DFT results

ZrNbPt12Sb2 (I4/mmm) was studied in MS-PBEl (remark: doubtful: it includes the strain energy of another functional's geometry), where its formation enthalpy equals -0.51 eV atom⁻¹.
hexagonal CePt2Zn3 (No. 191) (-3% (0001) biaxial strain) was studied in DFT-PBEsol (remark: doubtful), where its electronic density of states near the Fermi level (within about 0.2 eV) equals 1.164 states/eV per atom and its largest on-site spin moment equals 0.013 μ_B.
monoclinic O8Ti3Zr (No. 6) (ε = +2.4% along [010], all other strain components zero) was studied in WC, where its m_h* (harmonic average over directions) equals 1.480 m0.
Within DFT-r2SCAN, Cu3InSnBi (R3) (on the lattice of Au3InSnBi) (remark: doubtful) is found to have an electronic density of states near the Fermi level (within about 0.2 eV) of 0.405 states/eV per atom.
HfMnRhNi (F-43m) was studied in DFT-r2SCAN, where its formation enthalpy equals -0.57 eV atom⁻¹.
monoclinic GeF4 (germanium tetrafluoride) (No. 15) (+1% (010) biaxial strain) was studied in rVV10, where its strain energy equals 0.223 meV per atom and its average in-plane stress (tensile positive) equals 0.243 GPa.
orthorhombic Al6Co6Ti (No. 71) was studied in EAM (force field), where its incompressibility equals 79 GPa.
Within MS-B86bl, hexagonal Cd3Ga3Ge2Pt (No. 189) is found to have a calculated E_gap of 0.00 eV.
Within DFT-r2SCAN, AuAg2SnBi (P3m1) is found to have a formation enthalpy of 0.17 eV atom⁻¹.
Within MACE-MPA-0 (machine-learned potential), Zr6GeBi2 (P-62m) (P-62m order with 42% unlike pairs) is found to have a Debye temperature from elastic wave velocities of 281.9 K.
K2Fe2AlGaH12 (C2) was studied in r²SCANh, where its calculated E_gap equals 2.87 eV.
trigonal Be2CdMgTe4 (No. 156) was studied in PET-OMat-S (machine-learned potential), where its formation enthalpy equals -0.43 eV atom⁻¹.
K3SbO4 (P-43n) (-3% biaxial strain in the (001) plane) was studied in DFT-r2SCAN, where its strain energy equals 10.38 meV per atom and its average in-plane stress (tensile positive) equals -2.641 GPa.
Within DFT-r2SCAN, monoclinic Ag2STe2 (No. 12) is found to have a shortest S nearest-neighbour distance of 2.427 Å and a maximum distance from S to its first-shell neighbors of 2.704 Å.
Within TPSS, tetragonal Fe2SiZn (No. 123) (ε = +4.5% along [001], all other strain components zero) is found to have a total magnetic moment per atom of 0.50 μB per atom.
Within PBEsol+SOC, body-centered cubic niobium (-3% uniaxial strain parallel to [001]) is found to have a mean atomic volume of 17.6 Å3/atom. When unstrained Nb (Im-3m) is measured, the volume is 17.98 Å³/atom (diffraction).
MgCd3Se4 (R3m) was studied in DFT-r2SCAN, where its electron effective mass equals 0.13 m0.
Within MN12-SX, carbon tetrafluoride phase II (under 2 GPa) is found to have a calculated E_gap of 12.35 eV.
ScPt2Zn (P4/mmm) was studied in rMS-RPBEl, where its formation enthalpy equals -0.95 eV atom⁻¹.
orthorhombic zinc silicon nitride (No. 33) ([001]–[100] shear strain: +1.5%) was studied in DFT-r2SCAN, where its m_h* (harmonic average over directions) equals 1.177 m0, its strain energy equals 0.748 meV per atom and its shear stress equals 1.545 GPa.
Within DFT-PBEsol, NaCl-type mercury selenide (under 3 GPa) is found to have a mean atomic volume of 22.1 Å3/atom. Experiment gives HgSe (F-43m) at ambient pressure a volume of 27.98 Å³/atom (diffraction).
rhombohedral AsHSr (No. 160) (+0.75% (0001) biaxial strain) was studied in DFT-HSE06, where its calculated E_gap equals 1.37 eV.
Within SevenNet-0 (machine-learned potential), monoclinic Mn6S4SeTe (No. 8) (+1% uniaxial strain parallel to [001]) (remark: not the ground state) is found to have a strain energy of 0.333 meV per atom and a uniaxial normal stress (compression negative) of 0.442 GPa.
Within DFT-HSE06, monoclinic Mn2NbTe6 (No. 12) (+1.6% (010) biaxial strain) is found to have an electronic density of states near the Fermi level (within about 0.2 eV) of 0.429 states/eV per atom, a spin polarisation of the electronic states near the Fermi level of 40.32 % and a largest on-site spin moment of 3.978 μ_B.